Calculated properties

PBEsol+SOC gives Li3La in Fm-3m an average DOS within approximately ±0.2 eV of the Fermi level of 1.219 states/eV per atom and a mean Fermi velocity ⟨v_F⟩ of 1.898 10⁵ m/s. PBEsol+D3(BJ) gives AuAlAsI in R3m a reciprocal of the direction-averaged inverse hole effective mass of 0.250 m_e. r²SCAN predicts that WPtS2Se2 in Imm2 has an average DOS within approximately ±0.4 eV of the Fermi level of 0.444 states/eV per atom. LDA gives ScIn2GaN4 in Cm, #8 ((001) in-plane biaxial strain of -1.5%, no out-of-plane cell relaxation) (remark: doubtful) a reciprocal of the direction-averaged inverse hole effective mass of 1.111 m_e. PBE gives Ti6GaPb in P-6m2, #187 (at p = 8 GPa) a relative volume variation of -6.078 %. MACE-MPA-0 (machine-learned potential) gives RbBiSe2 in R-3m, #166 a second-order elastic constant C44 of 18.61 GPa, a Poisson's ratio (Voigt–Reuss–Hill average) of 0.258, a longitudinal wave speed c_L in a polycrystal of 3.067 km s⁻¹, a shear sound speed (polycrystalline) of 1.751 km s⁻¹ and a Debye temperature Θ_D from the average sound velocity of 180.4 K. rSCAN gives Sr2MnO3Cl in P4/nmm, #129 (ferromagnetic (100) sheets with alternating magnetization) (remark: doubtful: it includes the strain energy of another functional's geometry) an energy relative to the FM-initialized state of 13.28 meV per Mn atom. LDA predicts that α-GeTe (-1.6% (0001) biaxial strain) has a calculated bandgap of 0.16 eV. As measured, unstrained GeTe (R3m) has an optical gap of 0.8 eV (crystalline, approximate absorption edge, probably Burstein-shifted above the true gap). PBE gives Ba3SrNb2O9 in P-3m1, #164 (-1% [0001] uniaxial strain) a calculated minimum direct band gap of 2.975 eV. MACE-MPA-0 (machine-learned potential) gives B2NP in P3m1 an arithmetic mean of the Voigt and Reuss shear moduli of 91.62 GPa, a Hill-averaged Young's modulus of 236.3 GPa, a second-order elastic constant C11 of 278.6 GPa, a second-order elastic constant C12 of 108.8 GPa, a second-order elastic constant C13 of 120.4 GPa and a second-order elastic constant C33 of 483.9 GPa. PBE gives TaNbV in Imma, #74 a ΔH_f of 0.02 eV/atom. PBE gives L10 FePd in P4/mmm, #123 an ω_p ∥ c of 6.283 eV, an orientation-averaged ρλ product of 8.085 10⁻¹⁶ Ω m², a (ρλ)_ab of 7.615 10⁻¹⁶ Ω m² and a c-axis resistivity–mean free path product of 9.223 10⁻¹⁶ Ω m². r²SCAN predicts that Ru5Co in P-3m1 (remark: doubtful) has a ΔH_f of 0.07 eV/atom. PBEsol gives LaScTa2O8 in P2, #3 (in the unit cell of LaYTa2O8) a calculated bandgap of 3.70 eV. RPBE predicts that a two-dimensional crystal of InGaS2 has a calculated minimum direct band gap of 1.736 eV. PBE predicts that La2Ag4ZnPb in R-3m, #166 (in the unit cell of La2Ag4ZnGa) has an average DOS within approximately ±0.2 eV of the Fermi level of 0.457 states/eV per atom. PBE gives CsCl-type MnHg in Pm-3m (+3% biaxial strain in the (111) plane, other dimensions held) a magnetic moment per atom of 0.00 μ_B/atom. r²SCAN predicts that Sr3PBi in P-6m2, #187 has a calculated bandgap of 0.49 eV. CHGNet 0.3.0 (machine-learned potential) predicts that KFeHf2O6 in Amm2 (remark: not the ground state) has an atomic volume of 14.1 Å^3/atom. PBE gives a two-dimensional crystal of In2SeS (-1.2% in-plane biaxial strain) (remark: doubtful) an ionisation energy of 6.46 eV. PET-OMAD-S (machine-learned potential) gives LuRe6Sn6 in P6/mmm, #191 a ΔH_f of 0.24 eV/atom. r2SCAN+rVV10 predicts that VSnSe2S2 in P3m1, #156 has a magnetic moment per atom of 0.17 μ_B/atom. r²SCAN predicts that PaCl4 in I4_1/amd, #141 has a frequency of the lowest Γ-point optical mode (negative values denote imaginary frequencies) of 27.21 cm-1. LDA predicts that Zn3InAlO6 in R3m has an atomic volume of 11.1 Å^3/atom. rSCAN gives Y2SSe2 in P-6m2, #187 a reciprocal of the direction-averaged inverse hole effective mass of 0.322 m_e. PET-OMat-S (machine-learned potential) gives HfZr3N4 in Cmmm, #65 a ΔH_f of -1.82 eV/atom. LDA gives MoWP2I2 in P-6m2 (at 4 GPa) a calculated bandgap of 0.00 eV. BLYP predicts that TaNbTi2Al12 in Pmmm, #47 (remark: doubtful: it includes the strain energy of another functional's geometry) has a ΔH_f of -0.35 eV/atom. vdW-DF2 predicts that TiSSe in P3m1, #156 has an atomic volume of 23.3 Å^3/atom. mBJ predicts that PdSnSe in P2_13, #198 has a calculated bandgap of 0.00 eV. PBE0 predicts that CuTaS3 in Pnma, #62 (+2.4% (001) biaxial strain) has a calculated bandgap of 1.98 eV. Measurements on CuTaS3 (Pnma) find an optical gap of 1.0 eV (roughly, at an unstated temperature, by diffuse reflectance, on a powder). PBE predicts that MgCdZn2Te4 in Cm, #8 (+0.75% (001) biaxial strain) has a reciprocal of the direction-averaged inverse hole effective mass of 0.217 m_e, an energy relative to the unstrained structure of 0.505 meV per atom and a ⟨σ_∥⟩ (tension positive) of 0.424 GPa.